First-principles data

* CdHgSTe (P3m1): DFT-PBE bulk modulus 40 GPa
* NiAuPd$_2$In$_2$ (P3m1): DFT-PBEsol density 12.11 g/cm³, mean distance to the nearest neighbour 2.677 Å, lattice constant a 4.463 Å, lattice constant c 5.547 Å, mean distance from the Pd site to its 14 nearest neighbours 2.932 Å
* AlN, sheet, -1.6% uniaxial strain along a shortest lattice vector: PBE0@PBE ionization energy 6.62 eV
* VSnSe$_4$, nanosheet, +2% uniaxial strain in its plane, at right angles to a shortest lattice vector, other dimensions held: DFT (r2SCAN) density of states within about 0.2 eV of the Fermi level 0.356 states/eV per atom
* MoSeTe (P-6m2), +4.5% shear strain between [11-20] and [0001]: rVV10 lowest optical phonon at the zone centre (negative if imaginary) 19.20 cm⁻¹
* In$_2$PSb (P3m1), at 4 GPa: MS2 calculated band gap 0.00 eV
* GeSiSb2 (R3m): optB88-vdW (remark: doubtful) density of states within about 0.2 eV of the Fermi level 0.071 states/eV per atom
* MgZn2O3 (P2/m): r2SCAN+rVV10 calculated band gap 1.89 eV; vs lab value: MgZn2O3 (alloy, P63mc): band gap = 3.99 eV (film, optical transmission)